Simulation summary

crystal & symmetry & system & theory & computed band gap [eV] & experiment \\
\hline
Ga₂HgPdLa & F222, #22 & - & r2SCAN+SOC & 0.00 & - \\
In$_4$GeS$_3$ & #139 & +2% uniaxial strain along [100] & r2SCAN+rVV10 & 0.00 & - \\
Hg2BeSSe2 & P3m1 & - & DFT (LDA) & 0.00 & - \\
In3Ga5P2As6 & R3m & -0.8% biaxial strain in the (0001) plane & DFT-r2SCAN & 0.32 & - \\
Y$_2$SnMoO$_8$ & #82 & - & DD-RSH-CAM & 5.41 & - \\
MgZnSe$_2$ & #115 & at 2 GPa & DFT-HSE06 & 3.03 & - \\
In$_3$Ga$_2$AlN$_6$ & #156 & - & DFT-HSE06 & 1.27 & - \\
NbMoPtAl$_5$ & #25 & - & vdW-DF & 0.00 & - \\
GeSiC$_2$ & #187 & +0.5% uniaxial strain along [11-20] & r2SCAN+D3(BJ) & 1.77 & - \\
WSiGe & #153 & - & DFT-HSE06 & 0.30 & - \\
SnZnS$_2$ & #160 & +1.5% biaxial strain in the (0001) plane, other dimensions held & DFT-HSE06 & 1.67 & - \\
CdHg$_4$SeTe$_4$ & #160 & +4.5% biaxial strain in the (11-20) plane, other dimensions held & HSE12s & 0.00 & - \\
AuCu$_7$ & #225 & - & DFT-PBEsol & 0.00 & - \\
RbMgAs3O6 & R3 & - & r2SCAN-L & 3.87 & - \\
In$_2$Al$_2$N$_3$Sb & #6 & - & SOGGA11 & 0.00 & - \\
Zn$_3$V$_2$O$_8$ & #2 & at 5 GPa & DFT-HSE06 & 4.21 & Zn3V2O8 (Cmce) at ambient pressure: band gap = 2.96 eV (powder, UV-vis absorption edge with integrating sphere) \\